η-Ti3N2 (No. 166) by r2SCAN => cell volume per atom 11 Å³ per atom
KCd2Zn2As3 (R-3m) by r2SCAN => cell volume per atom 24 Å³ per atom
Sb4P3Se (No. 6) by PET-OMat-S (machine-learned potential) => cell volume per atom 25 Å³ per atom
Ca5Ir3S4O8 (No. 38) by r2SCAN (remark: doubtful) => cell volume per atom 15 Å³ per atom
Sc4AlAs3Se3 (No. 25) by rMS-RPBEl => cell volume per atom 30 Å³ per atom
Mo3Cu (No. 223) by HSE06 => cell volume per atom 14 Å³ per atom
L12 TiRh3 by r2SCAN => cell volume per atom 14 Å³ per atom; vs lab value: volume = 13.96 Å³/atom (diffraction)
AlB5N6 (C2) by HSE06 => cell volume per atom 7 Å³ per atom
Nb2W4Mo3 (P-3m1) by SG4 => cell volume per atom 16 Å³ per atom
Sc4Ga2AlBN8 (No. 1) by r2SCAN => cell volume per atom 11 Å³ per atom
Pb2SeTe (P2/m) by PET-OMAD-S (machine-learned potential) => cell volume per atom 31 Å³ per atom
PtPdGe2 (Pmn21) by r2SCAN => cell volume per atom 16 Å³ per atom